Calculated properties

Within r2SCAN, LaCoSi [P4/nmm] is found to have a net spin moment of 0.0 μB per atom. Te2W [R-3m, no. 166] (compare: structure) was studied in RPBE, where its GGA-RPBE atomic volume equals 35.74 Å^3/atom and its formation energy computed using the RPBE functional equals -0.062 eV/atom. When Te2W (Pmn21) is measured, the formation enthalpy is -38 kJ/mol (single crystal, 298.15 K, fluorine combustion calorimetry). Within r2SCAN, Ca2F7U [Immm, no. 71] is found to have an atomic volume of 13 Å^3/atom. Within HSE06, Ba2Br2Pd [P-3m1, no. 164] is found to have a computed energy gap of 2.0 eV. Within PBEsol, LiPtAl2 [Fm-3m] (compare: mixture) is found to have a PBEsol equilibrium volume of 13.76 Å^3/atom and a PBEsol formation enthalpy ΔHf at 0 K of -0.829 eV/atom. Measurements on it find a volume of 13.44 Å³/atom (diffraction). Within r2SCAN, Cl3KMn [Pnma, no. 62] is found to have a largest local moment of 4.38 μB, a magnetization of 0.00 T and a FM stabilisation energy against the most favourable competing order of -2 meV per magnetic atom. In the lab, it shows an ordered moment of 3.78 μB (orthorhombic, for Mn, 1.4 K). MoNaO2 [R-3m, no. 166] was studied in r²SCAN+U, where its formation energy equals -2.0 eV/atom. Within r2SCAN, BiMgPt2 [Fm-3m, no. 225] is found to have a net spin moment of 0.0 μB per atom. Within r²SCAN+rVV10, Cu2SnTe3 [Cc] is found to have a formation energy of -0.1 eV/atom. Measurements on Cu2SnTe3 (phase not stated) find a formation enthalpy of -118.7 kJ/mol (298 K, EMF). Within a study of an altermagnet's splitting in HSE06 (with r²SCAN+U's k-mesh correction), MgMn2Cl6 [Pnnm] is found to have an average altermagnetic splitting ⟨ΔE⟩ from HSE06 of 0.082 eV. rock-salt TiN [Fm-3m] was studied in the RPA on formation and cohesion (on PBEsol's orbitals) (remark: from hcp Ti), where its E_f (RPA) equals -1.74 eV/atom. In the lab, it shows a formation enthalpy of -336 kJ/mol (NaCl type, 298 K). CaCoGe2O6 [C2/c, no. 15] was studied in r²SCAN+U, where its formation energy equals -2.2 eV/atom. AlFe8Y3 [R3m, no. 160] was studied in r2SCAN, where its net spin moment equals 1.4 μB per atom. Co15Cu2Y2 [C2/m, no. 12] was studied in r2SCAN, where its calculated density equals 8.18 g cm⁻³, its energy above the convex hull of competing phases equals 41 meV atom⁻¹, its E_coh per atom equals 4.61 eV/atom and its DOS at EF equals 0.69 per eV per atom. Be2FN [R-3m, no. 166] was studied in r2SCAN, where its atomic volume equals 7 Å^3/atom. Within r²SCAN+U, Ac2Al2VO7Br [P4bm] is found to have a bulk modulus B of 111 GPa. Within r2SCAN, CuSeTl [P4/nmm, no. 129] is found to have a formation energy of -0.3 eV/atom. Experiment gives CuSeTl (P4/nmm) a formation enthalpy of -80.5 kJ/mol, or -0.278 eV/atom (298 K, EMF). Cu2LaMg [P6_3/mmc, no. 194] was studied in r2SCAN, where its net spin moment equals 0.0 μB per atom. Ca4O5Pb [P2_1/m, no. 11] (spin polarization neglected) was studied in r²SCAN+rVV10, where its calculated density equals 5.15 g cm⁻³ and its E_coh per atom equals 5.44 eV/atom. Within r2SCAN, CaOs2Si2 [I4/mmm, no. 139] is found to have a net spin moment of 0.0 μB per atom. Within r²SCAN+U, Ba2FeO6Ru [R-3m, no. 166] is found to have a calculated density of 6.43 g cm⁻³. Within r²SCAN+rVV10, AcNaPb2 [Fm-3m, no. 225] is found to have a formation energy of -0.4 eV/atom. Within PBEsol, C2Li5Nd3 [P4/mmm, no. 123] (compare: mixture) (remark: 4f levels left out) is found to have a DFT energy gap at the PBEsol level of 0.00 eV. CrLaO6Re [F-43m, no. 216] was studied in r2SCAN, where its atomic volume equals 12 Å^3/atom.